Formula & Space group & System & Method & Cell volume per atom [Å³ per atom] & experiment \\
\hline
rhombohedral barium bismuthate & - & +1.6% [0001] uniaxial strain & r2SCAN+D3(BJ) & 16.5 & unstrained BaBiO3 (R-3): volume 16.58 Å³/atom (diffraction) \\
Y$_{2}$SbAs & P4/mmm & - & vdW-DF-C09 & 26.4 & - \\
Bi2P2Te4I3Br & Cm & - & r2SCAN+D3(BJ) & 34.4 & - \\
intermetallic Mg$_{2}$Pd$_{2}$Al & Immm & - & DFT (PBEsol) & 17.2 & - \\